DFT results

With BEEF-vdW, we obtain for Sr2YNbO6 (strontium yttrium niobate) in C2/m, No. 12 (constrained to the Sr2ScNbO6 lattice) a computed minimum direct energy gap of 3.542 eV. Measurements on unstrained Sr2YNbO6 (P21/c) find a band gap of 3.9 eV (powder, diffuse reflectance).
Calculations on CaRuO4 in I41/a, No. 88 with r²SCAN yield a computed minimum direct energy gap of 0.875 eV.
With HSE, we obtain for ordered Cs0.5RbNa1.5Sb in R-3m, No. 166 a computed minimum direct energy gap of 0.910 eV.
With DSH, we obtain for Ba2AlTaO6 in Fm-3m a computed minimum direct energy gap of 6.406 eV.
Calculations on Na2SrSnBr6 in R3, No. 146 with MVS yield a computed minimum direct energy gap of 4.066 eV.
With WC, we obtain for NaAlAsH in P63mc, No. 186 (+2% strain along the [11-20] axis, no transverse cell relaxation) a computed minimum direct energy gap of 2.176 eV.
Calculations on Rb2PdH2 in I4/mmm, No. 139 (constrained to the Cs2PdH2 lattice) with HSE yield a computed minimum direct energy gap of 1.970 eV.
Calculations on ordered Cd0.25Zn0.75S in R3m, No. 160 (3 GPa) with r2SCAN+D3(BJ)-ATM yield a computed minimum direct energy gap of 2.188 eV. Experimentally, Cd0.25Zn0.75S (alloy, P63mc) has a band gap of 3.2 eV (film, optical absorption).
Calculations on ordered ZnSe0.5Te0.5 in Pmc21, No. 26 with HSE yield a computed minimum direct energy gap of 2.197 eV. Measurements on ZnSe0.5Te0.5 (alloy, F-43m) find a band gap of 2.12 eV.
With HSE, we obtain for HgBe3S3Se in R3m, No. 160 a computed minimum direct energy gap of 2.233 eV.
With GGA-PBEsol, we obtain for ordered Zn0.5Cd0.5Ga2O4 in C2/m, No. 12 (+3.6% [001]/[010] shear strain) a computed minimum direct energy gap of 0.857 eV.
Calculations on Sc6AlN7 in R-3 with evGW0@r2SCAN yield a computed minimum direct energy gap of 2.431 eV.
With GW (G0W0 from r2SCAN), we obtain for ScAgO2 in P63/mmc, No. 194 (8 GPa) a computed minimum direct energy gap of 4.070 eV.
Calculations on ReNCl4 (rhenium nitride tetrachloride) in I4, No. 79 (4 GPa) with HSE yield a computed minimum direct energy gap of 1.906 eV.
With HSE06+D3, we obtain for Au2Ga2Se3S in Pm (on the lattice of Au2Al2Se3S) a computed minimum direct energy gap of 2.065 eV.
Calculations on zinc-blende SiGe in F-43m (+3.6% uniaxial strain along [001], other dimensions held) with HSE yield a computed minimum direct energy gap of 1.986 eV, an elastic strain energy of 12.61 meV atom⁻¹ and a longitudinal stress in uniaxial tension (+) or compression (−) of 5.176 GPa.
Calculations on KPN2 in Fd-3m, No. 227 with MN12-SX yield a computed minimum direct energy gap of 3.755 eV.
With GW (G0W0 from HSE06), we obtain for Na2LiSb in F-43m, No. 216 a computed minimum direct energy gap of 2.123 eV.
With HSE, we obtain for Zn3Al2O6 in R3m, No. 160 a computed minimum direct energy gap of 3.494 eV.
With HSE, we obtain for SrCa4CdTe6 in C2/m, No. 12 a computed minimum direct energy gap of 2.212 eV.
With DD-r2SCANH, we obtain for ordered Al0.5In0.5O in I4mm, No. 107 (uniaxial [110] strain of +2%) a computed minimum direct energy gap of 4.275 eV.
Calculations on ordered Ga0.5Al0.5N in P4/mmm, No. 123 (uniaxial [100] strain of +3%) with HSE yield a computed minimum direct energy gap of 3.047 eV.
With evGW0@r2SCAN, we obtain for Zr3SnO8 in P-43m, No. 215 a computed minimum direct energy gap of 6.009 eV.
Calculations on BaTa2O6 (barium metatantalate) in P-31m, No. 162 ((0001) plane strained biaxially by +1.6%, remaining dimensions unchanged) with HSE yield a computed minimum direct energy gap of 5.730 eV. Measurements on unstrained BaTa2O6 (tetragonal, P4/mbm) find a band gap of 3.8 eV.
Calculations on Pb3O4 in P21/c (on the lattice of Sn3O4) with M06-HF yield a computed minimum direct energy gap of 8.921 eV.
With r2SCANh, we obtain for Al2NP in P3m1, No. 156 a computed minimum direct energy gap of 0.490 eV.
Calculations on ordered Sn0.125Ge0.125Si0.75 in P-42m, No. 111 (under biaxial strain of -2.4% in the (001) plane) with TASK yield a computed minimum direct energy gap of 0.222 eV.
Calculations on SiSe2 (silicon diselenide) in I-42d, No. 122 (constrained to the SiS2 lattice) with HSE yield a computed minimum direct energy gap of 2.509 eV.
Calculations on InB3N4 in Cm, No. 8 (under biaxial strain of -1% in the (001) plane) with GW (G0W0 from r2SCAN) yield a computed minimum direct energy gap of 1.536 eV.
With HSE, we obtain for BeZnS2 in P-4m2, No. 115 ((001) plane strained biaxially by +3%, remaining dimensions unchanged) a computed minimum direct energy gap of 4.226 eV.
With revPBE0, we obtain for ordered In0.75Al0.25As in Amm2, No. 38 (constrained to the In3AlP4 lattice) a computed minimum direct energy gap of 2.239 eV.
With PBE0, we obtain for alpha-GeTe in R3m (at 1 GPa) a computed minimum direct energy gap of 1.562 eV.